Formula, Space group, Theory, Remark, ω_max(Γ) [1/cm], lab value
TiVSi2, Pmmm, PET-MAD-S 1.6 (machine-learned potential), without LO-TO splitting, 442, -
B4 ZnO, -, revPBE+D3, without LO-TO splitting, 519, "highest zone-centre phonon = 552 cm⁻¹ (the silent B1 mode, at 10 K, by inelastic neutron scattering, on a single crystal)"